First-principles data

PET-OMat-S (machine-learned potential) predicts that orthorhombic Zn₄Cd₄Se₇Te in Pmm2, no. 25 has a volume of 27.4 Å³ per atom. HSE06 gives rhombohedral Cd₅Se₄Te in R3m, no. 160 (+1% equibiaxial strain in (112̄0)) a strain normal to the (11-20) plane of -0.937 %. HISS gives hexagonal ZnYSb in P6₃/mmc, no. 194 a theoretical band gap of 0.00 eV. optB88-vdW predicts that tetragonal Ni₂CoRu₅ in I4/mmm, no. 139 (under 4 GPa) has a net magnetic moment of 0.21 μB per atom. PET-MAD-S 1.6 (machine-learned potential) gives IrSi in P63/mmc an elastic constant C44 of 169.8 GPa, a Poisson's ratio (Hill average) of 0.323, a longitudinal speed of sound in a polycrystal of 5.216 km/s, a transverse speed of sound in a polycrystal of 2.666 km/s and an elastic Debye temperature of 360.6 K. vdW-DF3-opt2 predicts that hexagonal SnCa₆Sr₆Si₅ in P6̄, no. 174 (+1.5% biaxial strain in (0001), no Poisson relaxation) (remark: doubtful: the gap is so narrow that the bands may be crossed or inverted) has a theoretical smallest direct gap of 0.177 eV. LDA predicts that Fe3Ir in P4/mmm has a density of states within about 0.2 eV of the Fermi level of 0.799 states/eV per atom, a mean Fermi velocity of 3.065 10⁵ m/s, a spin polarisation near the Fermi level of -0.02 % and a largest spin moment on one atom of 2.672 μB. PBEsol predicts that hexagonal GaCdSc in P6̄m2, no. 187 (lattice parameters set to ScAgGa values) has a reflectance at 589 nm of 47.70 %, a refractive index at 589 nm of 3.034, an extinction coefficient at 589 nm of 2.633, a refractive index at 193 nm of 0.768 and an extinction coefficient at 193 nm of 2.269. PBEsol predicts that tetragonal Ga₂CuPS₂ in I4̄m2, no. 119 has a volume of 18.9 Å³ per atom. PBEsol predicts that orthorhombic Cd₂Zn₂SSeTe₂ in Amm2, no. 38 (-2.4% biaxial strain in (001), no Poisson relaxation) has a mean electron effective mass of 0.08 electron masses. WC gives orthorhombic ZnCo₃Y₄ in Pmm2, no. 25 a density of states within about 0.2 eV of the Fermi level of 1.043 states/eV per atom, a spin polarisation near the Fermi level of -23.65 % and a largest spin moment on one atom of 0.694 μB. MACE-MPA-0 (machine-learned potential) gives rock-salt germanium monosulfide a formation energy of -0.20 eV per atom. As measured, GeS (orthorhombic, Pnma) has a formation enthalpy of -69 kJ/mol, or -0.358 eV/atom. HSE06 predicts that tetragonal InPd₃Mg₄ in P4/mmm, no. 123 (+2.4% uniaxial strain parallel to [001]) has a density of states within about 0.2 eV of the Fermi level of 0.274 states/eV per atom. r2SCAN predicts that monoclinic SnPb₂SrTe₃S in Pm, no. 6 (-2% uniaxial strain parallel to [100]) has a theoretical band gap of 0.87 eV. SevenNet-0 (machine-learned potential) gives monoclinic Ag₃Pd₈ in C2/m, no. 12 (remark: without LO-TO splitting) a highest zone-center phonon frequency of 166 cm⁻¹. PBEsol gives tetragonal GaMnGe in P4/nmm, no. 129 (-1% equibiaxial strain in (001)) a net magnetic moment of 0.57 μB per atom. Experiment gives unstrained GaMnGe (P4/nmm) a saturation moment per atom of 0.5533 μB (4.2 K, saturation magnetization).